Calculated properties

Within GLLB-SC, a sheet of Ge2SSe [Pmc21] (1 layer) is found to have a calculated direct band gap of 2.271 eV. In the lab, bulk Ge2SSe (alloy, Pnma) shows a smallest direct gap of 1.38 eV (polarised absorption and photoreflectance). W₄Mo₃N₇ [P-6m2] was studied in RPBE (remark: doubtful: it includes the strain energy of another functional's geometry), where its formation energy per atom equals -0.24 eV atom⁻¹. A sheet of ScAgP2S6 [P-31c] (2 layers) was studied in PBE+D3(BJ), where its conduction band minimum below the vacuum level equals 4.16 eV. In substituting for Pb in PbCdSSe [R3m] (1 in 7) was studied in PBEsol, where its lattice parameter a equals 4.053 Å, its length of lattice vector c equals 19.81 Å, its ⟨d_NN⟩ (dopant site, 6-fold coordination) equals 2.894 Å and its change in average atomic volume equals -1.085 %. ordered W₀.₅Mo₀.₅O₂ [Cmmm] was studied in r2SCAN, where its average volume per atom equals 11.0 Å^3/atom. A sheet of TaWS2Te2 [Cm] (2 layers) was studied in r2SCAN+D3(BJ), where its energy of cleavage equals 0.54 J m⁻². A (0001)-cut slab of silver (roughly 14 angstroms thick) was studied in PBE+rVV10L, where its DOS within ~0.2 eV of E_F equals 0.305 states/eV per atom. A neutral N vacancy in HfN [P63/mmc] (36-atom cell, N-rich) was studied in PET-OMAD-S (machine-learned potential), where its formation enthalpy equals 3.39 eV.